Calculated properties

compound	symmetry	system	theory	calculated band gap [eV]	measured
C3NbTa2	No. 164	(10-10) face, 13.7 Å thick film	DFT-PBEsol	0.00	-
In2TeSe	Pmn21	sheet, 2 layers	HSEsol	1.56	-
AsGaIn2P2	No. 44	-	DFT-PBEsol	0.49	-
BrIP2Sn2	No. 8	-	PBE+D3(BJ)	0.41	-
α-NaFeO2-type BiKS2	-	(11-20) face, 6.2 Å thick film	HSE06@PBE	1.44	BiKS2 (R-3m): optical gap = 1.55 eV (at room temperature, by diffuse reflectance, on a powder)
HfPt3Se4Te4	No. 156	isolated sheet, 1L	hybrid DFT (HSE06)	0.87	-
AgF2Li	No. 122	-	PW91	1.35	-
fluorite CdF2	No. 225	-	HSE06@PBE	4.92	band gap = 7.8 eV (an indirect gap, at an unstated temperature)
CaGeHNi	No. 129	(1 0 0) face, 3.9 Å thick film	MS2	0.00	-
B6P	No. 166	(0001) face, 7.9 Å thick film	PBE+D3(BJ)	1.24	bulk B6P (R-3m): band gap = 3.35 eV
pilsenite (Bi4Te3)	R-3m	(11-20) surface, 8.9 Å film	HSEsol	0.31	-
O8Si3Sn	No. 12	-	RPBE	3.24	-
Al3GaN6Sc2	No. 12	-	DFT-PBE	1.80	-
Al3As4In	No. 8	(0 1 0) face, 6.1 Å thick film	HSE06@PBE	0.92	-
IK	No. 221	(1 1 0) face, 15.4 Å thick film	HSEsol	3.93	bulk IK (rocksalt, Fm-3m): band gap = 6.3 eV (80 K, direct, Γ15(3/2)-Γ1 interband threshold, optical absorption)
zinc blende AsGa	No. 216	(1 1 0) face, 18.3 Å thick film	DFT-PBE	0.66	bulk AsGa (sphalerite, F-43m): band gap = 1.42 eV (298 K)